First-principles data

Crystal; Space group; Case; Functional; Remark; Result; measured
CsLaSn2O6; P4/mmm; -; DFT (r2SCAN); doubtful; hole effective mass (harmonic mean over directions) 2.158 m₀; -
monoclinic InAl2P2Sb; Cm, No. 8; -; AM05; doubtful; hole effective mass (harmonic mean over directions) 0.241 m₀; -
tetragonal LiHg2AlSe4; I-4, No. 82; -; TASK; -; hole effective mass (harmonic mean over directions) 0.497 m₀; -
rhombohedral Zn2SnSiO6; R3, No. 146; -; DFT (r2SCAN); -; "hole effective mass (harmonic mean over directions) 2.431 m₀; modulus of rigidity (Hill average) 110.6 GPa; VRH Young's modulus 286.1 GPa; elastic stiffness c11 424.3 GPa; elastic stiffness c12 178.5 GPa"; -
orthorhombic Ba2BiTaO6; Amm2, No. 38; -; rSCAN; doubtful; hole effective mass (harmonic mean over directions) 0.286 m₀; -
monoclinic Ga6PAs5; C2, No. 5; uniaxially strained by +2% along [100]; DFT-PBEsol; -; "hole effective mass (harmonic mean over directions) 0.082 m₀; energy difference ΔE with respect to the unstrained lattice 2.760 meV per atom; longitudinal stress in uniaxial tension (+) or compression (−) 1.997 GPa"; -
triclinic C2H7N3O2; P-1, No. 2; P = 4 GPa; r2SCAN+D4; doubtful; hole effective mass (harmonic mean over directions) 2.677 m₀; -
C4H4TlI3N2; P-1; +1.5% uniaxial strain along [010], other dimensions held; r2SCAN+D3(BJ); doubtful; hole effective mass (harmonic mean over directions) 2.924 m₀; -
GaAsO3; R3m; -; r2SCAN+D3(BJ); -; hole effective mass (harmonic mean over directions) 1.600 m₀; -
Ag2MnSnS4; I-4; -; DFT (LDA); doubtful: the gap is so narrow that the bands may be inverted; hole effective mass (harmonic mean over directions) 0.364 m₀; -
orthorhombic Rb2I3BrF2; Cmcm, No. 63; Amm2 ordering, 50% unlike pairs; optB88-vdW; -; hole effective mass (harmonic mean over directions) 1.398 m₀; -
α-NiMoO4; C2/m; +2.4% biaxial strain in the (001) plane; DFT-PBEsol; -; "hole effective mass (harmonic mean over directions) 1.330 m₀; largest on-site spin moment 1.530 μB; energy difference ΔE with respect to the unstrained lattice 8.998 meV per atom; average of the two in-plane principal stresses (tension taken as positive) 4.873 GPa"; unstrained NiMoO4 (C2/m): ordered moment 1.45 μB (for Ni, 1.5 K, neutron powder diffraction)